- La2Ru3Fe3Si4 (space group P2/m, No. 10), under uniaxial strain of -0.5% in the [010] direction: DFT (PBE) density of states within about 0.4 eV of the Fermi level 0.846 states/eV per atom, spin polarisation near the Fermi level -44.14 %, largest spin moment on one atom 1.547 μB, uniaxial stress, positive in tension -0.648 GPa
- NbW2MoS8 (space group P3m1, No. 156), 4 GPa: DFT (LDA) (remark: doubtful) density of states within about 0.4 eV of the Fermi level 0.188 states/eV per atom
- Ta3NbTi2C6 (space group C2, No. 5), 10 GPa: DFT (r2SCAN) density of states within about 0.4 eV of the Fermi level 0.286 states/eV per atom
- B3N2As (space group C2/m, No. 12): GFN1-xTB (tight binding) density of states within about 0.4 eV of the Fermi level 0.112 states/eV per atom, shear modulus (Hill average) 77.82 GPa, Young's modulus (Hill average) 194.6 GPa
- Si2CGe (space group P3m1, No. 156), under uniaxial strain of -0.75% in the [0001] direction: DFT (r2SCAN) density of states within about 0.4 eV of the Fermi level 0.129 states/eV per atom, energy relative to the unstrained cell 0.714 meV/atom, uniaxial stress, positive in tension -2.156 GPa
- CuV2Se4 (space group Fd-3m, No. 227): DFT (LDA) (remark: not the ground state) density of states within about 0.4 eV of the Fermi level 0.820 states/eV per atom, spin polarisation near the Fermi level 67.41 %, largest spin moment on one atom 1.321 μB
- HfTi3Si4 (space group Pm), Pm order with 30% unlike pairs: TPSS density of states within about 0.4 eV of the Fermi level 0.379 states/eV per atom
- MgCr4S8 (space group R3m, No. 160): DFT (PBE) density of states within about 0.4 eV of the Fermi level 0.381 states/eV per atom, spin polarisation near the Fermi level 89.00 %, largest spin moment on one atom 2.799 μB
- Ru4Pt2NiAl7 (space group P4mm, No. 99), 12 GPa: DFT (PBEsol) density of states within about 0.4 eV of the Fermi level 0.420 states/eV per atom
- ordered Mo0.5W0.5N (space group P-6m2, No. 187), P-6m2-ordered, unlike-pair fraction 8%: DFT (r2SCAN) density of states within about 0.4 eV of the Fermi level 0.547 states/eV per atom
- Mn3ZnC (space group Pm-3m, No. 221), FM spin arrangement: rSCAN density of states within about 0.4 eV of the Fermi level 0.588 states/eV per atom, spin polarisation near the Fermi level -0.02 %, largest spin moment on one atom 3.021 μB [experimental value: Mn3ZnC (Pm-3m): ordered moment = 1.3 μB (powder, for Mn, 295 K, neutron diffraction)]
- Mo2Ni3P (space group P6_3/mmc, No. 194), biaxial ε_∥ = -0.75%, (10-10) plane: DFT (PBEsol) density of states within about 0.4 eV of the Fermi level 0.834 states/eV per atom, energy relative to the unstrained cell 2.430 meV/atom
- AlB2As3 (space group P-6m2, No. 187), 4 GPa: PBE+D3(BJ) density of states within about 0.4 eV of the Fermi level 0.261 states/eV per atom
- TlHg3O2 (space group Pmma, No. 51): r²SCAN+rVV10 density of states within about 0.4 eV of the Fermi level 0.220 states/eV per atom
- K2AuF4 (space group C2/m), started as P2/c: DFT (PBE) (remark: doubtful) density of states within about 0.4 eV of the Fermi level 0.381 states/eV per atom
- ReMoWS9 (space group P3m1, No. 156): DFT (LDA) (remark: doubtful) density of states within about 0.4 eV of the Fermi level 0.588 states/eV per atom
- HfNb3Si2C6 (space group P3m1): DFT (LDA) density of states within about 0.4 eV of the Fermi level 0.296 states/eV per atom
- NbW2ReS8 (space group Pmm2): GFN1-xTB (tight binding) (remark: doubtful: it relaxed to a cell whose proportions differ from the given one's by over 8%) density of states within about 0.4 eV of the Fermi level 0.476 states/eV per atom, shear modulus (Hill average) 20.70 GPa, Young's modulus (Hill average) 54.72 GPa, Poisson's ratio (Hill average) 0.322
- WNb3S7Se (space group P3m1, No. 156): optB88-vdW (remark: doubtful) density of states within about 0.4 eV of the Fermi level 0.540 states/eV per atom
- Sn5Ge5Si2 (space group Cm, No. 8), applied [100]–[010] shear of +5.4%: PBE+D3(BJ) density of states within about 0.4 eV of the Fermi level 0.113 states/eV per atom
- Ti2WMoS8 (space group P3m1): PBE+D3(BJ) density of states within about 0.4 eV of the Fermi level 0.198 states/eV per atom
- Cr3Hf2ZrN6 (space group Amm2), at 12 GPa: DFT (PBE) density of states within about 0.4 eV of the Fermi level 0.313 states/eV per atom, spin polarisation near the Fermi level -1.88 %, largest spin moment on one atom 2.089 μB
- V7WCN5 (space group Amm2, No. 38): DFT (r2SCAN) density of states within about 0.4 eV of the Fermi level 0.469 states/eV per atom
- Hf3Ta2S6Se4 (space group P3m1, No. 156), +2.4% biaxial strain in (0001), no Poisson relaxation: DFT (r2SCAN) density of states within about 0.4 eV of the Fermi level 0.300 states/eV per atom
- TaC (space group P63mc): DFT (PBEsol) density of states within about 0.4 eV of the Fermi level 0.374 states/eV per atom
- AgCu6In5 (space group P3m1), at 8 GPa: DFT (r2SCAN) density of states within about 0.4 eV of the Fermi level 0.319 states/eV per atom
- NbZr3O8 (space group P-4m2, No. 115), 3 GPa: revPBE (remark: doubtful) density of states within about 0.4 eV of the Fermi level 0.255 states/eV per atom
- HfZrNb2O8 (space group Amm2, No. 38), +2% biaxial strain in (001), no Poisson relaxation: DFT (r2SCAN) (remark: doubtful: the average over energy may be far from the value at the Fermi level itself, and can even change the other way) density of states within about 0.4 eV of the Fermi level 0.542 states/eV per atom
- Pb3Ge13 (space group P3m1, No. 156), 2 GPa: SCAN density of states within about 0.4 eV of the Fermi level 0.159 states/eV per atom
- NaAsSTe (space group Pmm2): DFT (PBE) density of states within about 0.4 eV of the Fermi level 0.316 states/eV per atom
- RuCoNi2Si8 (space group R3m, No. 160), applied [1-100]–[0001] shear of +2.25%: DFT (r2SCAN) density of states within about 0.4 eV of the Fermi level 0.245 states/eV per atom, energy relative to the unstrained cell 1.286 meV/atom, shear stress 1.409 GPa
- HfZr2CN2 (space group C2, No. 5), C2-ordered, unlike-pair fraction 56%: DFT (PBE) density of states within about 0.4 eV of the Fermi level 0.270 states/eV per atom, energy relative to the Imm2 order -1.322 meV/atom